First-principles data

Crystal; Space group; Case; measured; Method; Remark; Result
Sc3BPb; Pm-3m; -; volume = 19.75 Å³/atom (diffraction); LDA; -; mean atomic volume 19.2 Å³ per atom
zinc-blende CdTe; F-43m; +1.2% biaxial strain in the (001) plane; "unstrained CdTe (F-43m): Poisson's ratio = 0.4; unstrained CdTe (sphalerite, F-43m): Debye temperature = 158 K (best fit to thermal property data); unstrained CdTe (zincblende, F-43m): longitudinal speed of sound = 3.4 km/s (300 K), transverse speed of sound = 1.7 km/s (300 K)"; GGA-PBEsol; -; "Poisson's ratio (Hill) 0.343; longitudinal acoustic velocity (polycrystalline average) 3.203 km/s; speed of sound (shear waves, polycrystal) 1.567 km/s; Debye temperature derived from elastic moduli 160.8 K"
CHfN₂Ti₂; #139; -; -; GGA-PBEsol; -; formation energy per atom -1.55 eV atom⁻¹
ordered Ge₀.₇₅Si₀.₂₅; #115; -; -; r²SCAN; -; formation energy per atom 0.01 eV atom⁻¹
C₃NbTaTi; #107; -; -; GGA-PBEsol; -; bulk modulus K 312 GPa
As₂Cd; #98; at a pressure of 1.5 GPa; As2Cd (tetragonal, I4122) at ambient pressure: hole mass = 0.094 m_e (single crystal, longitudinal, cyclotron resonance); GGA-PBEsol; doubtful: the gap is so narrow that the bands may be inverted; hole conductivity effective mass (directional harmonic mean) 0.162 mₑ
AsGa; -; -2.4% uniaxial strain parallel to [110]; unstrained AsGa (F-43m): volume = 22.59 Å³/atom (diffraction); rSCAN; -; mean atomic volume 22.6 Å³ per atom
WC-type CTa; -; -; -; LDA; -; "electronic DOS in a window of about ±0.2 eV centered on the Fermi energy 0.781 states/eV per atom; mean carrier speed at the Fermi energy 3.852 10⁵ m/s"
CuAu-ordered Ga₀.₅Al₀.₅N; -; -; -; PBE+D3(BJ); -; m_e* 0.25 mₑ
N₂Sr₂Zn; #139; -; volume = 19.24 Å³/atom (diffraction); rev-vdW-DF2; -; mean atomic volume 19.2 Å³ per atom
Br₂Cl₄Cs₂Sn; #139; -; -; PET-OMat-S (machine-learned potential); -; mean atomic volume 36.4 Å³ per atom
cubic perovskite CdCsF₃; #221; under biaxial strain of +2% in the (001) plane, other dimensions fixed; -; GGA-PBEsol; -; m_e* 0.40 mₑ